In the lab, ZnSc2S4 (Fd-3m) shows a = 10.491 Å (powder XRD). We ran vdW-DF-cx on ZnSc₂S₄ thiospinel and found that its lattice constant a is 10.424 Å.
In the lab, CdTe (F-43m) shows a = 6.481 Å. When sphalerite-type CdTe is calculated with RPBE, the lattice constant a is 6.719 Å.
When In4(P2S6)3 (space group P21/c) is calculated with GGA-PBE, the lattice constant a is 7.759 Å, the lattice constant b is 10.692 Å, the lattice constant c is 18.559 Å and the cell angle β is 105.53 degrees.
Experiment gives ZnGeP2 (I-42d) a = 5.465 Å. We ran revPBE on chalcopyrite ZnGeP₂ and found that its lattice constant a is 5.539 Å and its lattice constant c is 10.909 Å.
As measured, Cd3As2 (I41/acd) has a = 12.67, c = 25.48 Å (α, body-centered tetragonal, single crystal, X-ray Weissenberg photographs). We ran HSE06+D3 on Cd3As2 (space group I41/acd) and found that its lattice constant a is 12.628 Å and its lattice constant c is 24.781 Å.
When CsTmCdTe3 (Cmcm) is measured, a = 4.457, b = 16.824, c = 11.696 Å (293 K, diffraction, on the paper's own axes). We ran vdW-DF-cx on CsTmCdTe3 (space group Cmcm) and found that its lattice constant a is 4.420 Å, its lattice constant b is 16.663 Å and its lattice constant c is 11.590 Å.
In experiments on PdPb2 (I4/mcm), a = 6.865, c = 5.844 Å (diffraction). When PdPb₂ (space group I4/mcm, #140) is calculated with r²SCANh, the lattice constant a is 6.849 Å and the lattice constant c is 5.989 Å.
Experimentally, CdSiAs2 (I-42d) has a = 5.884, c = 10.882 Å (chalcopyrite, 298 K). We ran r²SCAN+D3 on chalcopyrite CdSiAs₂ and found that its lattice constant a is 5.889 Å and its lattice constant c is 10.869 Å.
Measurements on TaRh3 (Pm-3m) find a = 3.86 Å. When L12 TaRh₃ is calculated with SCAN, the lattice constant a is 3.845 Å.
In experiments on Pd2ZrGa (Fm-3m), a = 6.375 Å (polycrystal, powder XRD). We ran revPBE on Pd₂ZrGa (space group Fm3̄m, #225) and found that its lattice constant a is 6.494 Å.
In experiments on MnB4 (P21/c), a = 5.476, b = 5.367, c = 5.502 Å (monoclinic, Peierls-distorted, single crystal, 300 K, P21/c setting, single-crystal X-ray diffraction, on the paper's own axes). We ran PBE+D3 on MnB4 (space group P21/c) and found that its lattice constant a is 5.386 Å, its lattice constant b is 5.326 Å, its lattice constant c is 5.420 Å and its cell angle β is 114.76 degrees.
We ran vdW-DF2 on Li(H₂SeO₃)(HSeO₃) (space group Pc, #7) and found that its lattice constant a is 5.612 Å, its lattice constant b is 8.083 Å, its lattice constant c is 7.385 Å and its cell angle β is 122.62 degrees.